DFT results

Task: estimate the MS2 result for In_Si in YNi2Si2 in I4/mmm (1 out of 10) (remark: doubtful: it includes the strain energy of another functional's geometry).
Answer: substitution energy E_sub 1.43 eV

Q: What does HSEsol give for the (111) facet of cuprite Cu2O (7.3 Å thick film)?
A: The E_vac − E_VBM is 5.84 eV.
When it is measured, the ionisation energy is 5.54 eV (cuprite, simple cubic, (111) face, 300 K, photoemission with 6 eV laser light).

Task: estimate the r2SCAN result for Ti3IrSi4 in Pm (remark: doubtful: it includes the strain energy of another functional's geometry).
Answer: E_f -0.64 eV/atom

Task: estimate the HSE06+D3(BJ)-ATM result for a neutral Si vacancy in HfSiC2 in Cmc21 (under +1.5% of biaxial strain in the (10-10) plane (on the ordered crystal's own axes), 32-atom cell) (remark: doubtful: the cells may differ in a second way, such as a distortion that only some of them made, so their differences needn't come from the stated change).
Answer: calculated largest spacing between adjacent energy levels near the Fermi level 0.530 eV and calculated E_LUMO − E_HOMO 0.530 eV

Task: estimate the WC result for the (001) facet of cassiterite (SnO2) (4.8 Å thick film).
Answer: E_vac − E_VBM 6.15 eV
Experimentally, SnO2 (rutile, P42/mnm) has an ionisation energy of 8.5 eV.

Q: What does rSCAN give for the (010) surface of Pb3HgSeTe3 in Amm2 (6.1 Å film)?
A: The E_vac − E_VBM is 4.68 eV.

Task: estimate the PBE+D3(BJ) result for an atomically thin sheet of TaMoS4 in Pm (1-layer-thick film).
Answer: vacuum work function 5.95 eV

Q: What does PBE+D3(BJ) give for the (11-20) facet of ordered Cd0.5Zn0.5Se0.5Te0.5 in P3m1 (4.4 Å thick film)?
A: The E_vac − E_VBM is 5.77 eV.

Q: What does PBE+D3(BJ) give for an atomically thin sheet of NbSe2 in P6_3/mmc (4-layer stack)?
A: The average distance from each atom to its closest neighbor is 2.593 Å, the separation of the outermost nuclei along the surface normal is 22.36 Å and the average spacing between adjacent layers is 6.326 Å.

Task: estimate the rVV10 result for V_Te× (site 2 of 2) in ordered W0.25Mo0.75Se1.5Te0.5 in P3m1 (relative to the pure elements, supercell of 36 atoms) (remark: doubtful: it includes the strain energy of another functional's geometry).
Answer: formation energy 1.15 eV

Q: What does PET-OMAD-S+D3(BJ) (machine-learned potential) give for SiSe2 in Ibam?
A: The E_f is -0.35 eV/atom.
When it is measured, the formation enthalpy is -180 kJ/mol (298 K, thermochemical tables).

Q: What does PBE0@PBE give for the (110) facet of AlAs (8.1 Å thick film)?
A: The E_vac − E_VBM is 6.14 eV.
Experiment gives AlAs (F-43m) an ionisation energy of 6 eV.

Task: estimate the LDA result for an atomically thin sheet of SnHfO3 in R-3 (1-layer-thick film).
Answer: electron affinity 2.27 eV

Q: What does PBEsol give for Sc_Ta in TiTaC in Imma (with 25% scandium)?
A: The unit-cell parameter a is 6.133 Å, the cell parameter along the b axis is 6.172 Å, the c is 8.589 Å, the average bond length at the dopant site (3 nearest neighbors) is 2.228 Å and the volume change per atom is 2.756 %.

Q: What does PBEsol give for Mg_Sn× in MgCuSn in F-43m (24-atom supercell) (remark: doubtful)?
A: The DOS near EF (about ±0.4 eV) is 0.306 states/eV per atom.

Q: What does PBEsol give for the (001) facet of bct In (18.3 Å thick film)?
A: The calculated band gap is 0.00 eV.
Experiment gives bulk In (I4/mmm) a band gap of 0 eV (a metal, no gap).

Q: What does r2SCAN give for V_O× (next to 1 Ta and 2 W) in TaWO4 in Cmmm (24-atom supercell)?
A: The average outward movement of the atoms coordinating the defect site is -0.145 Å and the max. displacement of host atoms is 0.231 Å.

Task: estimate the PET-OMat-S (machine-learned potential) result for the (11-20) facet of LN-type ZnTiO3 (5.1 Å thick film).
Answer: surface energy per unit area 0.90 J/m²

Q: What does SevenNet-l3i5 (machine-learned potential) give for a neutral Ti-on-Ru antisite in B2 TiRu in Pm-3m (32-atom cell, Ru-rich)?
A: The formation energy is 3.08 eV.

Task: estimate the HSE06@PBE result for monoclinic ZrO2 in P2_1/c.
Answer: calculated minimum direct band gap 5.641 eV
Experiment gives it a smallest direct gap of 5.3 eV (monoclinic, electron energy loss spectroscopy).

Q: What does SevenNet-l3i5 (machine-learned potential) give for a sheet of Ge2C3 in R3m (1 layer) (remark: doubtful: it includes the strain energy of another functional's geometry)?
A: The E_f is 0.86 eV/atom.

Task: estimate the PBE result for an atomically thin sheet of Bi2Te2Se.
Answer: electron affinity 4.61 eV

Task: estimate the rev-vdW-DF2 result for a sheet of TiCrCl6 in R3 (2 layers).
Answer: net magnetization 0.50 μB/atom

Task: estimate the rVV10 result for the (001) surface of α-MoSi2 in I4/mmm (7.8 Å film) (remark: doubtful: it includes the strain energy of another functional's geometry).
Answer: surface energy per unit area 2.37 J/m²